crystal, space group, system, method, remark, result, experimental value
TiS2, P-3m1, -, LDA, -, Fermi-surface average of vF 3.890 10⁵ m/s, -
hexagonal AuAg2In, "P-6m2, No. 187", -, GGA-PBE, doubtful, Fermi-surface average of vF 11.10 10⁵ m/s, -
hexagonal lithium monoarsenide, "P63/mmc, No. 194", -, GGA-PBEsol, -, Fermi-surface average of vF 6.138 10⁵ m/s, -
tetragonal AgNiCu2, "P4mm, No. 99", -, MS2, -, Fermi-surface average of vF 5.305 10⁵ m/s, -
tetragonal ordered Cd0.5Hg0.5S0.5Te0.5, "P4/mmm, No. 123", using the GeHgSTe cell parameters, WC, doubtful, Fermi-surface average of vF 7.749 10⁵ m/s, -
hexagonal manganese(II) telluride, "P63/mmc, No. 194", -, LDA, -, Fermi-surface average of vF 3.327 10⁵ m/s; maximum site-projected spin moment 4.186 μ_B, "ordered moment 4.62 μB (for Mn, at 2 K, by neutron diffraction, on a single crystal)"
ZrTiN2, P-6m2, -, GGA-PBEsol, doubtful, Fermi-surface average of vF 4.262 10⁵ m/s, -
orthorhombic ordered TiSe0.5S0.5, "Imm2, No. 44", "+1.5% equibiaxial strain in (100), other strain components zero", LDA, -, Fermi-surface average of vF 2.307 10⁵ m/s; energy relative to the unstrained structure 7.569 meV per atom; half-trace of the in-plane stress tensor (compression negative) 5.299 GPa, -